First-principles data

Rh (Fm-3m) / GFN1-xTB (tight binding) / cell volume per atom: 14.2 Å³ per atom [lab value: volume 13.75 Å³/atom (diffraction)]
As (arsenic) (Imma), at 2 GPa / optB88-vdW / cell volume per atom: 22.6 Å³ per atom [lab value: As (R-3m) at ambient pressure: volume 21.30 Å³/atom (4 K, diffraction)]
antiperovskite Na3OCl / PET-OMAD-S (machine-learned potential) / cell volume per atom: 18.1 Å³ per atom [lab value: volume 18.18 Å³/atom (diffraction)]
Ge3SSeTe (P3m1), -2.25% biaxial strain in the (11-20) plane / DFT-PBE / cell volume per atom: 23.3 Å³ per atom
K3RbSeTe4 (Imm2) / MACE-MPA-0 (machine-learned potential) / cell volume per atom: 45.4 Å³ per atom
Y4Ti3SnO14 (R-3m) / DFT-r2SCAN / cell volume per atom: 12.0 Å³ per atom
ErMn2BSi (Cmcm) / DFT-PBE / cell volume per atom: 14.0 Å³ per atom
HfZrTiN3 (P3m1), -1.5% biaxial strain in the (0001) plane / DFT-PBEsol / cell volume per atom: 10.7 Å³ per atom
MgZnTe2 (R-3m) / DFT-PBEsol / cell volume per atom: 24.2 Å³ per atom
cubic perovskite BaMoO3, at 2 GPa / PET-MAD-S 1.6 (machine-learned potential) / cell volume per atom: 13.0 Å³ per atom
Ba2CdSnH8 (P4mm) / PBE+D3(BJ) / cell volume per atom: 14.5 Å³ per atom
Ga2AlP3 (P3m1) / PBE+D3(BJ) / cell volume per atom: 20.5 Å³ per atom
cubic tantalum nitride / LAK / cell volume per atom: 10.9 Å³ per atom [lab value: TaN (P6/mmm): volume 11.28 Å³/atom (diffraction)]
ScGe2SbTe5 (P3m1), ε_biax = -1.2% in the (0001) plane / rev-vdW-DF2 / cell volume per atom: 28.7 Å³ per atom
HgZnTe2 (R3m), ε_biax = -1.2% in the (0001) plane / PET-MAD-S 1.6 (machine-learned potential) / cell volume per atom: 31.4 Å³ per atom
cubic silver oxide / DFT-PBE / cell volume per atom: 18.5 Å³ per atom [lab value: volume 17.98 Å³/atom (diffraction)]
ScLuAl2O6 (P2_1/c), at 9 GPa / DFT-PBEsol / cell volume per atom: 10.3 Å³ per atom
o-hafnium oxide (Pca2_1) / DFT-PBE / cell volume per atom: 11.3 Å³ per atom [lab value: HfO2 (P21/c): volume 11.53 Å³/atom (diffraction)]
ZrTi3N4 (I4/mmm) / PET-OMAD-S (machine-learned potential) / cell volume per atom: 10.0 Å³ per atom
MgCr2O4 (Fd-3m), -1.6% uniaxial strain along [111] / rigid-ion Morse (force field) (remark: not the ground state) / cell volume per atom: 10.5 Å³ per atom [lab value: unstrained MgCr2O4 (Fd-3m): volume 10.33 Å³/atom (diffraction)]
InGa3Al2N6 (Cm), ε_biax = +2% in the (001) plane / PET-OMat-S+D3(BJ) (machine-learned potential) / cell volume per atom: 12.1 Å³ per atom
TaWS4 (P-6m2), ε_biax = -1.5% in the (0001) plane / r²SCAN+D3(BJ) / cell volume per atom: 18.2 Å³ per atom
VHfTaC3 (P-3m1), under uniaxial strain of +0.8% in the [0001] direction / DFT-PBE / cell volume per atom: 11.0 Å³ per atom
B2 MgAu / DFT-PBEsol / cell volume per atom: 17.3 Å³ per atom [lab value: volume 17.31 Å³/atom (diffraction)]